TM run on In5AlP5Bi (P3m1) (remark: doubtful: it includes the strain energy of another functional's geometry) finished: formation energy per atom = -0.1 eV per atom
AM05 run on Au6Si (P4/mmm) finished: bulk elastic modulus = 155 GPa
PBEsol run on FeIrAs (P-62m), with the lattice vectors of FeCoAs finished: magnetic moment per atom = 0.7 μ_B/atom
HSE06 run on MgZr2Pt4Zn (R-3m), ordered, space group R-3m, 50% unlike pairs finished: electronic DOS in a window of about ±0.4 eV centered on the Fermi energy = 0.378 states/eV per atom
N12 run on In2GaTeSe2 (Cm) (remark: doubtful: it includes the strain energy of another functional's geometry) finished: formation energy per atom = -0.4 eV per atom
MS0 run on Hf2ZrWNi2Si6 (Cm) (remark: doubtful: the average over energy may be far from the value at the Fermi level itself, and can even change the other way) finished: electronic DOS in a window of about ±0.4 eV centered on the Fermi energy = 0.518 states/eV per atom
EAM (force field) run on TaMoCo4Al2 (P4/mmm), +1.5% biaxial strain in the (001) plane finished: atomic volume = 14 A^3/atom
r2SCAN+rVV10 run on CH3PbNO (Pnma) finished: electron effective mass m* = 0.88 m_0
r2SCAN run on SbScO3 (R3m) finished: formation energy per atom = -2.6 eV per atom
LDA run on Zr4TiC4 (I4/m) finished: electronic DOS in a window of about ±0.2 eV centered on the Fermi energy = 0.304 states/eV per atom
PBEsol run on TaNb (I4_1/amd) finished: atomic volume = 18 A^3/atom
HSE06+D3 run on Bi3SbSeTe5 (Pm), (001)-plane biaxial strain: -0.5% finished: computed band gap Eg = 0.6 eV
r2SCAN run on PbHgTe2 (C2/m), chemically ordered, C2/m finished: electronic DOS in a window of about ±0.4 eV centered on the Fermi energy = 0.307 states/eV per atom
PBEsol+D3 run on C2H2Cl4 (P2_1/c) finished: atomic volume = 16 A^3/atom; vs measured: volume = 18.25 Å³/atom (150 K, diffraction)
GFN1-xTB (tight binding) run on W (Pm-3n), +2% uniaxial strain along [111], other dimensions held finished: strain energy Es = 6.685 meV atom⁻¹, uniaxial stress (+ tensile, − compressive) = 5.792 GPa
PBEsol run on CdBeZn2S4 (I-42m) finished: median optical transition energy = 6.136 eV, mh* (harmonic average over directions) = 0.494 m_0